- hawleyite (cadmium sulphide), ε_[110] = +2%, uniaxial: PBEsol volume 24.9 Å³ per atom [lab value: unstrained CdS (F-43m): volume = 24.81 Å³/atom (diffraction)]
- trigonal ReMoS₃Te (#156), at 1.5 GPa: LDA volume 17.7 Å³ per atom
- rhombohedral Ti₂AlC (#166): rev-vdW-DF2 volume 14.0 Å³ per atom
- Hg6S5Se (R3m): Stillinger-Weber (force field) volume 25.6 Å³ per atom
- triclinic Sc₄La₃BiO₁₂ (#1), (001) biaxial strain, ε = +2%: r2SCAN volume 13.8 Å³ per atom
- orthorhombic Ag₂AsS₃ (#44), (100) biaxial strain, ε = -4.5%: optB88-vdW volume 22.1 Å³ per atom
- HfCuCd (P4/nmm): r2SCAN volume 18.6 Å³ per atom
- tetragonal La₄Pd₃O₈ (#139): HSE06 volume 14.6 Å³ per atom
- chalcopyrite cadmium silicon phosphide: PET-OMat-S (machine-learned potential) volume 21.7 Å³ per atom
- trigonal AgCu₂Al₃ (#164): r2SCAN volume 14.1 Å³ per atom
- WRuCoNi (Pmmm), +1% biaxial strain in the (001) plane: PBEsol volume 12.4 Å³ per atom
- GaAl3N3P (Cm): r2SCAN volume 12.9 Å³ per atom